Simulation summary

Rb4MnCl6(10-10) (space group R-3c, #167) | r²SCAN+U+rVV10 | surface energy γ: 0.34 J m-2
Ba2SiAs4 (space group I-42d, #122) | hybrid DFT (HSE06) | calculated bandgap energy: 1.21 eV
Cu4IrO4 (space group Immm, #71) | DFT (r2SCAN) | formation energy from the elements: -0.56 eV atom⁻¹
La2PtGe2 (space group I41md) | DFT-PBEsol | formation energy from the elements: -0.98 eV atom⁻¹
Cd2Sc2O5 (space group Pmn2_1, #31) | DFT (r2SCAN) | formation energy from the elements: -2.60 eV atom⁻¹
ZnO (space group Cmmm, #65) | DFT (r2SCAN) | magnetic moment per atom: 0.00 μB/atom; vs experimental value: ZnO (P63mc): saturation moment per atom 0.0045 μB (298 K, defect-induced, 480 nm sputtered oxygen-tuned film; thicker films diamagnetic, SQUID magnetometry)
Mg2NiP2 (space group Pmc21) | r²SCAN+rVV10 | volume per atom: 15.9 Å³ per atom
MgO (space group Fm-3m) | DFT (r2SCAN) | calculated bandgap energy: 5.68 eV; vs experimental value: band gap 7.7 eV (approximate)
AuTaSe (space group C2/m) | r²SCAN+rVV10 | formation energy from the elements: -0.46 eV atom⁻¹
ThFe2GeC (space group Cmcm, #63) | DFT (r2SCAN) | ferromagnetic stabilization energy relative to the lowest competing magnetic order: -178.4 meV per magnetic atom
Mn2O3 (space group Pbcn, #60) | r²SCAN+U | volume per atom: 10.1 Å³ per atom; vs experimental value: Mn2O3 (Ia-3): volume 10.43 Å³/atom (diffraction)
CuMgO2 (space group C2/m, #12), double counting: following, bands: pbesol, kelvin: 600 | PBEsol+DMFT at 600 K, paramagnetic | largest long-lived local moment of the paramagnet along a single axis from dynamical mean-field theory: 0.88 μ_B | max. local √⟨m_z²⟩ (DMFT): 0.95 μ_B
ScCr2W2O3F9(11-23) (space group R32, #155) | r²SCAN+U (remark: perhaps lowered by a distortion) | surface energy γ: 0.98 J m-2
Sc7Zr2S11 (space group C2/m, #12) | r²SCAN+rVV10 | volume expansion on discharge to 0.05 V vs. Li metal: 91 %
Li4CaTeI4 (space group P3m1, #156) | DFT (r2SCAN) | B0: 19 GPa
Cu8Cr4Ge7O24 (space group P2/m, #10) | r²SCAN+U | G: 48 GPa | Young's modulus E: 128 GPa
In2NbO5 (space group Cm, #8) | DFT (r2SCAN) | volume per atom: 13.7 Å³ per atom
Cu6In (space group P4/mmm, #123) | DFT (r2SCAN) | magnetic moment per atom: 0.00 μB/atom
Cs4NaPbNS3 (space group Cmcm) | DFT (r2SCAN) (remark: the magnetic order is undecided) | highest magnetic moment on any atom: 0.34 μ_B | magnetisation μ0M: 0.00 T | unsigned degree of spin polarisation at EF: 0.00 % | ferromagnetic stabilization energy relative to the lowest competing magnetic order: -3 meV per magnetic atom
KFe5Ti5F36 (space group P2/m, #10) | r²SCAN+U | B0: 25 GPa
Sc6Mn3Ni6RuGa2(11-1) (space group C2/m, #12) | DFT (r2SCAN) | surface energy γ: 1.90 J m-2
MnVO3-I | r²SCAN+U | magnetic moment per atom: 0.00 μB/atom
AuGeSe3 (space group Pbcn, #60) | r²SCAN+rVV10 | D_calc: 5.92 g/cm³ | energy above the lowest-energy combination of other phases: 62 meV per atom | cohesive energy: 3.35 eV atom⁻¹
ordered GeSe0.5S0.5 (space group Pm, #6) | rev-vdW-DF2 | volume per atom: 22.0 Å³ per atom